Simulation summary

* Al$_2$NiCo [P4/mmm, tetragonal], point defect Pt$_{\mathrm{Co}}$, 25% Pt: DFT (PBEsol) unit cell dimension a 2.875 Å, c-axis length 5.766 Å, mean dopant-site bond length (CN = 8) 2.559 Å, relative change in volume per atom 3.652 %
* ordered Sn$_{0.5}$Ge$_{0.25}$Si$_{0.25}$ [P3m1, trigonal]: DFT (PBEsol) elastic tensor component C$_{13}$ 33.37 GPa, elastic tensor component C$_{33}$ 108.0 GPa, elastic tensor component C$_{44}$ 22.08 GPa
* rutile VO$_2$, (100)-oriented surface, 6.8 Å film: DFT-LDA N(E) within ~0.2 eV of E$_F$ 0.838 states/eV per atom
* GaAlN2 [P3m1], (11-20) surface, 6.3 Å film: PBE+D3(BJ) electron affinity 3.53 eV
* FeS$_2$, (001) slab, about 8 Å thick, with Te for the outermost S: r2SCAN meta-GGA computed minimum direct energy gap 0.438 eV
* Mg2Zn3S5 [Cm], N substituting for S (site 1 of 5), 1 in 15: PBE+D3 (remark: doubtful: the run may have ended in a false, metastable or unconverged electronic or spin state) total magnetic moment per cell 0.000 μB, maximum local spin moment 0.000 μB
* karrooite (Ti$_2$MgO$_5$) [Cmcm, orthorhombic]: DFT (PBE) formation energy -3.01 eV per atom; vs lab value: formation enthalpy -2509 kJ/mol (298 K, NIST-JANAF thermochemical tables)
* B1 MgO: DFT-LDA atomic volume 9.2 Å3/atom; vs lab value: volume 9.35 Å³/atom (300 K, diffraction)
* ordered Ga$_{0.5}$Al$_{0.5}$Sb [R3m, rhombohedral], (11$\bar{2}$0)-oriented surface, 8.8 Å film: DFT (PBE) surface energy per unit area 0.49 J m⁻²
* ZrHfGe$_2$S$_2$ [P4mm, tetragonal], point defect Br$_{\mathrm{S}}$ (next to 4 Hf and 1 Zr), 1 in 8: revPBE (remark: doubtful: it includes the strain energy of another functional's geometry) substitutional energy 1.86 eV
* HfTaNbC3 [P3m1], (11-20) surface, 8.0 Å film: DFT (PBEsol) work function Φ 3.80 eV
* Al2InN3 [P-3m1], (10-10) surface, 7.9 Å film: DFT (PBE) avg. NN distance r$_{NN}$ 1.942 Å, distance between the top and bottom atomic planes of the slab 6.902 Å, closest atom–atom distance 1.849 Å
* Ga3AsSb2 [P3m1], P substituting for Sb (site 2 of 2), 1 in 8: WC (remark: doubtful: it includes the strain energy of another functional's geometry) substitutional energy -0.38 eV
* ordered Sn$_{0.5}$Ge$_{0.5}$ [P3m1, trigonal], point defect Sb$_{\mathrm{Ge}}$ (site 1 of 3), 1 in 12: r2SCAN meta-GGA unit cell dimension a 4.387 Å, c-axis length 10.74 Å, mean dopant-site bond length (CN = 4) 2.854 Å, relative change in volume per atom 2.831 %
* RuAg [P$\bar{6}$m2, hexagonal], (11$\bar{2}$0)-oriented surface, 6.7 Å film: DFT (PBEsol) work function Φ 4.48 eV
* SnPb$_2$Se$_3$ [P2/m, monoclinic], neutral point defect V$_{\mathrm{Se}}$ (site 4 of 4), 24-atom cell: DFT-LDA computed HOMO-LUMO gap 0.000 eV
* FeB-type TiSi [Pnma], (001) surface, 4.9 Å film: DFT (PBE) work function Φ 4.34 eV
* CuTi [P$\bar{6}$m2, hexagonal], (11$\bar{2}$0)-oriented surface, 6.8 Å film: DFT (PBEsol) work function Φ 3.64 eV
* fcc Al, (110)-oriented surface, 12.8 Å film: DFT (PBE) work function Φ 4.09 eV; vs lab value: work function 4.28 eV (fcc, (110) face)
* In$_2$Ag$_3$ [R$\bar{3}$m, rhombohedral]: DFT (PBE) computed electronic band gap 0.00 eV
* NbOI$_2$ [C2, monoclinic], two-dimensional structure, 1 layer: PBE+D3(BJ) cleaving energy 0.29 J m⁻²
* ordered In$_{0.2}$Ga$_{0.8}$As [R3m, rhombohedral]: DFT (PBEsol) softest optical mode frequency at q = 0 (negative if unstable) 36.47 cm⁻¹
* ordered Ge$_{1.5}$Si$_{1.5}$N$_4$ [P31c, trigonal]: SevenNet-l3i5 (machine-learned potential) elastic tensor component C$_{44}$ 98.00 GPa, Poisson's ratio (Voigt–Reuss–Hill average) 0.264, empirically estimated Vickers hardness 15.38 GPa
* NbSi$_2$C$_3$ [P3m1, trigonal], point defect P$_{\mathrm{C}}$ (next to 1 Nb and 3 Si), 1 in 12: rSCAN (remark: doubtful: it includes the strain energy of another functional's geometry) substitutional energy -0.12 eV
* cubic GaAs, point defect Te$_{\mathrm{As}}$, 1 in 16: PET-OMat-S+D3(BJ) (machine-learned potential) substitutional energy 0.37 eV
* Ba$_2$N [R$\bar{3}$m, rhombohedral]: MACE-MPA-0 (machine-learned potential) atomic volume 35.9 Å3/atom; vs lab value: volume 35.03 Å³/atom (293 K, diffraction)
* SnCaRb$_2$Cl$_5$Br [Amm2, orthorhombic]: LDA (VWN) (remark: doubtful: it includes the strain energy of another functional's geometry) excess enthalpy over a mechanical mixture of Cmmm Rb$_2$Ca$_2$Cl$_5$Br and Cmmm Rb$_2$Sn$_2$Cl$_5$Br 14.04 meV/atom
* VNbC [P3m1, trigonal], (11$\bar{2}$0)-oriented surface, 7.6 Å film: DFT (PBE) avg. NN distance r$_{NN}$ 2.031 Å, distance between the top and bottom atomic planes of the slab 6.030 Å, closest atom–atom distance 1.956 Å
* WSSe [Pm, monoclinic], neutral point defect V$_{\mathrm{W}}$ (site 2 of 4), 24-atom cell, from the pure elements: r2SCAN meta-GGA (remark: doubtful: it includes the strain energy of another functional's geometry) E$_f$ 5.45 eV
* PtNiF4 [Cmmm]: DFT (PBEsol) maximum local spin moment 1.408 μB
* NiO$_8$ICl [R3, rhombohedral], two-dimensional structure, 1 layer: r2SCAN meta-GGA (remark: doubtful) electron affinity 6.55 eV
* ordered Mg$_{0.5}$Zn$_{0.5}$O [P$\bar{4}$m2, tetragonal], point defect Au$_{\mathrm{Mg}}$, 12.5% Au: DFT (PBE) unit cell dimension a 3.287 Å, c-axis length 4.635 Å, mean dopant-site bond length (CN = 4) 2.275 Å, relative change in volume per atom 2.012 %